DFT results

CaCuTeF (#129)
functional: vdW-DF3-opt2
frequency of the lowest Γ-point optical mode (negative values denote imaginary frequencies): 37.77 cm⁻¹

Ti3Zn2Al (#65)
functional: MACE-MPA-0 (machine-learned potential)
frequency of the lowest Γ-point optical mode (negative values denote imaginary frequencies): 133.5 cm⁻¹

B19 MoRh (#51)
functional: PET-OMAD-S (machine-learned potential)
frequency of the lowest Γ-point optical mode (negative values denote imaginary frequencies): 86.91 cm⁻¹

Mg6PbO8 (Fm-3m)
functional: PBEsol+D3(BJ)
frequency of the lowest Γ-point optical mode (negative values denote imaginary frequencies): 146.7 cm⁻¹
average high-frequency dielectric constant: 3.568
static refractive index n(0) averaged over directions: 1.889
birefringence Δn (ne − no): 0.000

Ti2InZn (P4/mmm)
functional: GGA-PBEsol
frequency of the lowest Γ-point optical mode (negative values denote imaginary frequencies): 105.3 cm⁻¹
ρab (phonon-limited, 300 K): 25.45 μΩ cm
ρph(300 K) along c: 70.74 μΩ cm
dimensionless electron–phonon coupling λel-ph: 0.311
electronic mean free path at T = 300 K: 4.041 nm

In3AlNAs3 (#8)
functional: PET-OMat-S (machine-learned potential)
frequency of the lowest Γ-point optical mode (negative values denote imaginary frequencies): 34.90 cm⁻¹

GaAl4Sb3As2 (#160)
functional: r²SCAN
frequency of the lowest Γ-point optical mode (negative values denote imaginary frequencies): 40.74 cm⁻¹

MnGa (#63), +1.2% [100]/[010] shear strain
functional: GGA-PBEsol
frequency of the lowest Γ-point optical mode (negative values denote imaginary frequencies): 71.50 cm⁻¹

TaMo3Au2 (#38)
functional: r²SCAN
frequency of the lowest Γ-point optical mode (negative values denote imaginary frequencies): 30.46 cm⁻¹

gallium monofluoride (#74)
functional: rVV10
frequency of the lowest Γ-point optical mode (negative values denote imaginary frequencies): 53.80 cm⁻¹

wurtzite magnesium telluride, (0001) in-plane biaxial strain of +1.5%
functional: HSE12s
frequency of the lowest Γ-point optical mode (negative values denote imaginary frequencies): 43.41 cm⁻¹

CsHF (#12), at 3 GPa
functional: GGA-PBEsol
frequency of the lowest Γ-point optical mode (negative values denote imaginary frequencies): 35.29 cm⁻¹
average high-frequency dielectric constant: 2.542
static refractive index n(0) averaged over directions: 1.595

FeNi2Cu (#123), in the unit cell of FePd2Cu
functional: r²SCAN
frequency of the lowest Γ-point optical mode (negative values denote imaginary frequencies): 93.46 cm⁻¹

chalcopyrite cadmium germanium phosphide (#122), (110) in-plane biaxial strain of -3%
functional: r²SCAN
frequency of the lowest Γ-point optical mode (negative values denote imaginary frequencies): 60.62 cm⁻¹

Ta2MoAu (#225)
functional: GGA-PBEsol
frequency of the lowest Γ-point optical mode (negative values denote imaginary frequencies): 119.9 cm⁻¹

PtAuAg2 (P4mm)
functional: MACE-MPA-0 (machine-learned potential)
frequency of the lowest Γ-point optical mode (negative values denote imaginary frequencies): 65.47 cm⁻¹

Na3TeF (Pm-3m), -1.6% biaxial strain in the (001) plane
functional: HSE
frequency of the lowest Γ-point optical mode (negative values denote imaginary frequencies): 109.9 cm⁻¹

LiYPtSi (#216)
functional: MACE-MPA-0 (machine-learned potential)
frequency of the lowest Γ-point optical mode (negative values denote imaginary frequencies): 139.2 cm⁻¹

scheelite-type YVO4 (I41/a)
functional: GGA-PBEsol
frequency of the lowest Γ-point optical mode (negative values denote imaginary frequencies): 148.7 cm⁻¹
orientation-averaged phonon thermal conductivity at 300 K: 6.486 W/mK
κL (⊥ c, 300 K): 6.872 W/mK
lattice thermal conductivity κL along c at 300 K: 5.714 W/mK
mean κ_lat of the monoisotopic crystal at T = 300 K: 6.489 W/mK
experimental value: YVO4 (I41/amd): thermal conductivity 12.1 W/(m K) (along c, 295 K, quasi-one-dimensional flash method), thermal conductivity 8.9 W/(m K) (in the basal plane, 295 K, quasi-one-dimensional flash method), thermal conductivity 9.5 W/(m K) (single crystal, along c, undoped, approximate literature average)

In4GaP2Sb3 (R3m), +2% biaxial strain in the (0001) plane, other dimensions held
functional: SevenNet-l3i5+D3(BJ) (machine-learned potential)
frequency of the lowest Γ-point optical mode (negative values denote imaginary frequencies): 23.40 cm⁻¹

NbCoAg (#194)
functional: MACE-MPA-0 (machine-learned potential)
frequency of the lowest Γ-point optical mode (negative values denote imaginary frequencies): -37.56 cm⁻¹

Sr4SeTe3 (Cmmm), on the lattice of Ba4SeTe3
functional: SevenNet-l3i5 (machine-learned potential)
frequency of the lowest Γ-point optical mode (negative values denote imaginary frequencies): 37.04 cm⁻¹

Ti4V2CN (#164)
functional: MACE-MPA-0 (machine-learned potential)
frequency of the lowest Γ-point optical mode (negative values denote imaginary frequencies): -44.70 cm⁻¹

CuCd2GaTe4 (#82)
functional: HSE12s
frequency of the lowest Γ-point optical mode (negative values denote imaginary frequencies): 45.01 cm⁻¹